First-principles data

ZnSO4 [I-4]
functional: PBEsol
c33: 35.67 GPa
c44: 14.62 GPa
Poisson's ratio (Voigt–Reuss–Hill average): 0.257
isotropic aggregate VP: 3.389 km/s
polycrystalline shear wave velocity: 1.939 km/s
elastic-constant Debye temperature TD: 259.1 K

HfTaC2 [#129]
functional: PBEsol
c33: 676.3 GPa
c44: 192.7 GPa
Poisson's ratio (Voigt–Reuss–Hill average): 0.201
isotropic aggregate VP: 6.528 km/s
polycrystalline shear wave velocity: 3.992 km/s
elastic-constant Debye temperature TD: 581.0 K

SrGaSnH [P3m1], +1.6% biaxial strain in the (0001) plane
functional: PBEsol
c33: 50.12 GPa
c44: 31.28 GPa
strain energy Es: 4.169 meV/atom
Poisson's ratio (Voigt–Reuss–Hill average): 0.180
isotropic aggregate VP: 3.933 km/s
polycrystalline shear wave velocity: 2.457 km/s

TaP [#187]
functional: PBEsol
c33: 447.1 GPa
c44: 215.3 GPa
Poisson's ratio (Voigt–Reuss–Hill average): 0.244
isotropic aggregate VP: 5.892 km/s
polycrystalline shear wave velocity: 3.428 km/s
elastic-constant Debye temperature TD: 454.2 K

LiPt5 [#191]
functional: r²SCAN
c33: 410.3 GPa
c44: 67.30 GPa
Poisson's ratio (Voigt–Reuss–Hill average): 0.321
isotropic aggregate VP: 4.214 km/s
polycrystalline shear wave velocity: 2.163 km/s
elastic-constant Debye temperature TD: 277.8 K

CuScO2 [#166], in the unit cell of CuGaO2
functional: BLYP
c33: 473.8 GPa
c44: 11.30 GPa
Poisson's ratio (Voigt–Reuss–Hill average): 0.396

chalcopyrite ZnGeAs2
functional: PBEsol
c33: 104.5 GPa
c44: 52.10 GPa
Poisson's ratio (Voigt–Reuss–Hill average): 0.256
isotropic aggregate VP: 4.780 km/s
polycrystalline shear wave velocity: 2.739 km/s
elastic-constant Debye temperature TD: 321.2 K
measured: transverse speed of sound = 2.73 km/s, Debye temperature = 263 K (from elastic constants)

TiMoCo6 [#187]
functional: PBEsol
c33: 527.2 GPa
c44: 124.7 GPa
Poisson's ratio (Voigt–Reuss–Hill average): 0.277
isotropic aggregate VP: 6.988 km/s
polycrystalline shear wave velocity: 3.883 km/s
elastic-constant Debye temperature TD: 578.6 K

hcp Ag [P63/mmc]
functional: PBEsol
c33: 191.1 GPa
c44: 28.27 GPa
Poisson's ratio (Voigt–Reuss–Hill average): 0.363
isotropic aggregate VP: 3.937 km/s
polycrystalline shear wave velocity: 1.827 km/s
elastic-constant Debye temperature TD: 239.9 K
measured: Ag (Fm-3m): longitudinal speed of sound = 3.65 km/s (polycrystal, 295 K), transverse speed of sound = 1590 m/s (from measured elastic properties); Ag (fcc, Fm-3m): Poisson's ratio = 0.367; Ag (phase not stated): Debye temperature = 220 K (103.14 K, calorimetric, from Debye function at the stated temperature, heat capacity)

ordered GaP0.5As0.5 [#115]
functional: PBEsol
c33: 122.2 GPa
c44: 60.77 GPa
Poisson's ratio (Voigt–Reuss–Hill average): 0.242
Vickers hardness (empirical model): 7.256 GPa
isotropic aggregate VP: 5.437 km/s
polycrystalline shear wave velocity: 3.173 km/s

HfTi2N3 [#164]
functional: PBEsol
c33: 492.4 GPa
c44: 213.6 GPa
free-carrier plasma energy averaged over all directions: 6.795 eV
in-plane Drude plasma frequency: 6.744 eV
c-axis Drude plasma frequency: 6.896 eV
ρ × λ (directional average): 7.886 10⁻¹⁶ Ω m²

NbMoRuC [P-6m2]
functional: PBEsol
c33: 495.4 GPa
c44: 86.28 GPa
Poisson's ratio (Voigt–Reuss–Hill average): 0.311
isotropic aggregate VP: 6.752 km/s
polycrystalline shear wave velocity: 3.537 km/s
elastic-constant Debye temperature TD: 500.1 K

Ti2CuAl [#123]
functional: r²SCAN
c33: 177.5 GPa
c44: 104.2 GPa
Poisson's ratio (Voigt–Reuss–Hill average): 0.294
isotropic aggregate VP: 6.415 km/s
polycrystalline shear wave velocity: 3.462 km/s
elastic-constant Debye temperature TD: 466.4 K

InAlN2 [P3m1]
functional: PBEsol
c33: 332.4 GPa
c44: 62.21 GPa
Poisson's ratio (Voigt–Reuss–Hill average): 0.298
Vickers hardness (empirical model): 11.42 GPa
isotropic aggregate VP: 6.931 km/s
polycrystalline shear wave velocity: 3.714 km/s

NaInS2 [#166]
functional: PBEsol
c33: 75.39 GPa
c44: 27.35 GPa
Poisson's ratio (Voigt–Reuss–Hill average): 0.249
isotropic aggregate VP: 4.789 km/s
polycrystalline shear wave velocity: 2.770 km/s
elastic-constant Debye temperature TD: 333.2 K

wurtzite ZnO [P63mc]
functional: PBEsol
c33: 216.3 GPa
c44: 35.27 GPa
Poisson's ratio (Voigt–Reuss–Hill average): 0.377
isotropic aggregate VP: 5.903 km/s
polycrystalline shear wave velocity: 2.624 km/s
elastic-constant Debye temperature TD: 387.3 K
measured: C33 = 210.9 GPa (single crystal, 300 K), C44 = 44 GPa (wurtzite, 298 K), Poisson's ratio = 0.358 (hexagonal, polycrystal, 293 K), longitudinal speed of sound = 6400 m/s (hexagonal, point group 6mm, single crystal, extensional mode), transverse speed of sound = 2868 m/s (ceramic, conventionally sintered, extrapolated to zero porosity, ultrasonic velocity), Debye temperature = 416 K (wurtzite, calorimetric, low-temperature limit)

scheelite SrWO4 [I41/a]
functional: PBEsol
c33: 104.5 GPa
c44: 31.27 GPa
Poisson's ratio (Voigt–Reuss–Hill average): 0.306
isotropic aggregate VP: 4.223 km/s
polycrystalline shear wave velocity: 2.233 km/s
elastic-constant Debye temperature TD: 304.9 K

ordered Mg0.5Zn0.5Te [#115], -1.5% (001) biaxial strain
functional: PBEsol
c33: 65.90 GPa
c44: 19.59 GPa
strain energy Es: 2.527 meV/atom
Poisson's ratio (Voigt–Reuss–Hill average): 0.345
isotropic aggregate VP: 3.744 km/s
polycrystalline shear wave velocity: 1.822 km/s

wurtzite BeS
functional: PBEsol
c33: 219.9 GPa
c44: 54.25 GPa
Poisson's ratio (Voigt–Reuss–Hill average): 0.226
isotropic aggregate VP: 8.735 km/s
polycrystalline shear wave velocity: 5.199 km/s
elastic-constant Debye temperature TD: 707.8 K

AlB2-type HfB2 [#191]
functional: PBEsol
c33: 478.1 GPa
c44: 278.5 GPa
highest Gamma-point phonon wavenumber of the calculated cell: 818.5 cm^-1
Poisson's ratio (Voigt–Reuss–Hill average): 0.135
isotropic aggregate VP: 7.312 km/s
polycrystalline shear wave velocity: 4.750 km/s
measured: Poisson's ratio = 0.12 (AlB2 type)

AlB2-type LuB2 [P6/mmm]
functional: PBEsol
c33: 361.3 GPa
c44: 189.6 GPa
Poisson's ratio (Voigt–Reuss–Hill average): 0.132
isotropic aggregate VP: 6.590 km/s
polycrystalline shear wave velocity: 4.293 km/s
elastic-constant Debye temperature TD: 631.7 K

α-GeTe [R3m]
functional: PBEsol
c33: 56.85 GPa
c44: 41.54 GPa
Poisson's ratio (Voigt–Reuss–Hill average): 0.198
isotropic aggregate VP: 3.740 km/s
polycrystalline shear wave velocity: 2.296 km/s
elastic-constant Debye temperature TD: 254.2 K
measured: Poisson's ratio = 0.25 (rhombohedral, ceramic, 300 K, derived from ultrasonic sound velocities), longitudinal speed of sound = 3.3 km/s (polycrystal, resonant ultrasound spectroscopy), transverse speed of sound = 1.959 km/s (rhombohedral, ceramic, 300 K, ultrasonic flaw detector), Debye temperature = 205 K (trigonal, distorted NaCl, calorimetric, 3-D Debye fit to heat capacity, 50 K to room temperature)

LaCdGe [#186]
functional: PBEsol
c33: 66.26 GPa
c44: 47.67 GPa
free-carrier plasma energy averaged over all directions: 3.416 eV
in-plane Drude plasma frequency: 3.523 eV
c-axis Drude plasma frequency: 3.190 eV
ρ × λ (directional average): 15.67 10⁻¹⁶ Ω m²

W2Al3 [I4/mmm]
functional: r²SCAN
c33: 312.8 GPa
c44: 109.1 GPa
free-carrier plasma energy averaged over all directions: 4.351 eV
in-plane Drude plasma frequency: 4.668 eV
c-axis Drude plasma frequency: 3.635 eV
ρ × λ (directional average): 13.44 10⁻¹⁶ Ω m²

Ta2NbCN2 [P3m1]
functional: PBEsol
c33: 838.2 GPa
c44: 190.8 GPa
free-carrier plasma energy averaged over all directions: 3.958 eV
in-plane Drude plasma frequency: 4.735 eV
c-axis Drude plasma frequency: 1.468 eV
ρ × λ (directional average): 13.68 10⁻¹⁶ Ω m²

ScAlN2 [R-3m]
functional: LDA
c33: 535.1 GPa
c44: 154.5 GPa
Poisson's ratio (Voigt–Reuss–Hill average): 0.219
isotropic aggregate VP: 10.45 km/s
polycrystalline shear wave velocity: 6.267 km/s
elastic-constant Debye temperature TD: 975.0 K

MgGeN2 [P3m1]
functional: PBEsol
c33: 281.2 GPa
c44: 55.05 GPa
Poisson's ratio (Voigt–Reuss–Hill average): 0.280
isotropic aggregate VP: 7.364 km/s
polycrystalline shear wave velocity: 4.072 km/s
elastic-constant Debye temperature TD: 590.4 K

α-Zr2N2S, +3% (0001) biaxial strain
functional: PBEsol
c33: 231.6 GPa
c44: 98.34 GPa
strain energy Es: 25.63 meV/atom
average in-plane normal stress (+ tensile, − compressive): 9.164 GPa
Poisson's ratio (Voigt–Reuss–Hill average): 0.266
isotropic aggregate VP: 6.687 km/s

NaYS2 [#166], under 2 GPa
functional: PBEsol
c33: 78.73 GPa
c44: 33.94 GPa
Poisson's ratio (Voigt–Reuss–Hill average): 0.243
isotropic aggregate VP: 5.547 km/s
polycrystalline shear wave velocity: 3.232 km/s
elastic-constant Debye temperature TD: 385.5 K

HfTa2C3 [P-3m1]
functional: r²SCAN
c33: 573.6 GPa
c44: 250.9 GPa
Poisson's ratio (Voigt–Reuss–Hill average): 0.203
isotropic aggregate VP: 6.643 km/s
polycrystalline shear wave velocity: 4.056 km/s
elastic-constant Debye temperature TD: 590.6 K

B3N2P [#119]
functional: PBEsol
c33: 567.7 GPa
c44: 293.0 GPa
Poisson's ratio (Voigt–Reuss–Hill average): 0.147
Vickers hardness (empirical model): 38.18 GPa
isotropic aggregate VP: 13.55 km/s
polycrystalline shear wave velocity: 8.713 km/s

Nb4Al2CN [#164]
functional: r²SCAN
c33: 336.4 GPa
c44: 148.8 GPa
Poisson's ratio (Voigt–Reuss–Hill average): 0.250
isotropic aggregate VP: 7.340 km/s
polycrystalline shear wave velocity: 4.238 km/s
elastic-constant Debye temperature TD: 578.0 K